DFT results

compound  space group  system  functional  volume [Å³/atom]  experiment
Ru3Ir2Co  P-3m1, no. 164  uniaxial strain ε = +1.5% along [0001]  PET-OMat-S (machine-learned potential)  14  -
TiMn2  P63/mmc  -2% biaxial strain in the (0001) plane  DFT (PBE)  12  unstrained TiMn2 (P63/mmc): volume 13.38 Å³/atom (diffraction)